{"formula": "Sn2GeSiO8", "sg": "C2, #5", "xc": "PBEsol", "mean electron effective mass [electron masses]": 0.46}
{"formula": "InGaS2", "sg": "P-6m2, #187", "case": "at a pressure of 0.5 GPa", "xc": "LDA", "volume [Å³ per atom]": 22.4}
{"formula": "AgGaOTe", "sg": "R3m, #160", "case": "at a pressure of 8 GPa", "xc": "r2SCAN", "density of states within about 0.2 eV of the Fermi level [states/eV per atom]": 0.378}
{"formula": "CuTlO2", "sg": "R-3m, #166", "xc": "PET-OMat-S (machine-learned potential)", "volume [Å³ per atom]": 12.7}
{"formula": "HgCdS2", "sg": "P4/mmm, #123", "xc": "PBE", "formation energy [eV per atom]": -0.37}
{"formula": "Nb3Ga2", "sg": "P4/mbm, #127", "xc": "PBEsol", "density of states within about 0.2 eV of the Fermi level [states/eV per atom]": 0.413}
{"formula": "SiGa", "sg": "F-43m", "xc": "SCAN", "remark": "doubtful: it includes the strain energy of another functional's geometry", "energy relative to the I-4m2 structure [meV/atom]": -19.34}
{"formula": "CaPd2As2", "sg": "I4/mmm, #139", "case": "(001) plane strained biaxially by +1%", "xc": "PBEsol", "lowest optical phonon at the zone centre (negative if imaginary) [cm⁻¹]": 27.67}
{"formula": "SrMnO3", "sg": "I4/mcm, #140", "experiment": "SrMnO3 (cubic, Pm-3m): ordered moment 2.6 μB (for Mn, 77 K)", "xc": "SCAN", "largest spin moment on one atom [μB]": 2.579}
{"formula": "La2Nb2O9", "sg": "C2/m, #12", "xc": "r2SCAN+rVV10", "remark": "doubtful: it includes the strain energy of another functional's geometry", "formation energy [eV per atom]": -3.05}
{"formula": "L12 Au3Li", "xc": "PET-OMat-S (machine-learned potential)", "formation energy [eV per atom]": -0.38}
{"formula": "YIn2N3", "sg": "P-3m1, #164", "xc": "r2SCAN+rVV10", "computed band gap [eV]": 1.39}
{"formula": "monoclinic InSe", "sg": "C2/m", "experiment": "bulk modulus 44 GPa (equation-of-state fit)", "xc": "PBE+D3(BJ)", "bulk modulus [GPa]": 33}
{"formula": "KFeZn3F9", "sg": "P-6c2, #188", "xc": "PBE+U", "lattice constant a [Å]": 7.187, "lattice constant c [Å]": 11.43}
{"formula": "TaMoC2", "sg": "P4/mmm", "xc": "PET-MAD-S 1.6 (machine-learned potential)", "bulk modulus [GPa]": 284}
{"formula": "spinel Sn3N4", "sg": "Fd-3m, #227", "experiment": "band gap 1.6 eV (γ, spinel, direct, approximate)", "xc": "HSE06@PBE", "computed smallest direct gap [eV]": 1.561}
{"formula": "Nb2Se3S", "case": "sheet, +1.5% biaxial strain in its plane", "xc": "PET-MAD-S 1.6 (machine-learned potential)", "energy relative to the unstrained cell [meV/atom]": 5.241, "mean in-plane stress, positive in tension [N/m]": 1.587}
{"formula": "W2SSe3", "sg": "P-6m2, #187", "xc": "HSE06@PBE", "computed band gap [eV]": 0.96}
{"formula": "NbSiO4", "sg": "Cmmm, #65", "xc": "LDA", "volume [Å³ per atom]": 9.5}
{"formula": "Mg2PBr", "sg": "P3m1, #156", "case": "(0001) plane strained biaxially by -1.2%", "xc": "PBE", "lattice constant a [Å]": 3.939, "lattice constant c [Å]": 6.836, "density [g/cm³]": 2.884, "mean distance to the nearest neighbour [Å]": 2.571, "shortest distance from P to its first shell of neighbours [Å]": 2.519, "longest distance from P to its first shell of neighbours [Å]": 2.618}
{"formula": "K2TaNbO6", "sg": "P4/mmm, #123", "xc": "PET-OMat-S (machine-learned potential)", "remark": "without LO-TO splitting", "highest zone-center phonon frequency [cm⁻¹]": 790}
{"formula": "InCuGa2O4", "sg": "P-6m2", "case": "+1.6% biaxial strain in the (10-10) plane", "xc": "PBE", "volume [Å³ per atom]": 12.7}
{"formula": "Hf3ZrO8", "sg": "Pmm2, #25", "case": "(100) plane strained biaxially by +1.2%", "xc": "MACE-MPA-0 (machine-learned potential)", "energy relative to the unstrained cell [meV/atom]": 2.245, "mean in-plane stress, positive in tension [GPa]": 2.556}
{"formula": "SnGe7", "sg": "Pmm2", "xc": "LDA", "formation energy [eV per atom]": 0.03}
{"formula": "Ga2AlP2Sb", "sg": "P3m1, #156", "case": "in the unit cell of Ga2AlAs2Sb", "xc": "LDA", "computed band gap [eV]": 0.00}
{"formula": "ReSeTe", "sg": "P-6m2, #187", "xc": "r2SCAN", "density of states within about 0.2 eV of the Fermi level [states/eV per atom]": 0.655, "spin polarisation near the Fermi level [%]": 42.89, "largest spin moment on one atom [μB]": 0.819}
{"formula": "Cd3SeTe2", "sg": "Cm", "case": "Cm order with 44% unlike pairs", "xc": "PBE0", "computed band gap [eV]": 1.84}
{"formula": "InGa2AlO6", "sg": "R3", "xc": "PBE", "formation energy [eV per atom]": -2.01}
{"formula": "RuNiSi2", "sg": "P21", "xc": "SevenNet-l3i5 (machine-learned potential)", "formation energy [eV per atom]": -0.59}
{"formula": "ReMoS4", "sg": "P-3m1, #164", "xc": "PBE+D3(BJ)", "density [g/cm³]": 6.651, "mean distance to the nearest neighbour [Å]": 2.396, "lattice constant a [Å]": 3.150, "lattice constant c [Å]": 23.85, "mean distance from the Re site to its 6 nearest neighbours [Å]": 2.396}
{"formula": "Ga3As2Sb", "sg": "Cm, #8", "xc": "PBE", "lattice constant a [Å]": 21.73, "lattice constant b [Å]": 4.191, "lattice constant c [Å]": 7.251, "density [g/cm³]": 5.127, "mean distance to the nearest neighbour [Å]": 2.527, "β of the conventional cell [°]": 109.4}
{"formula": "Bi5SbSe4Te5", "sg": "Cm, #8", "xc": "PBE+D3", "remark": "doubtful: the gap is so narrow that the bands may be inverted", "hole mass (harmonic mean over directions) [m_e]": 0.153}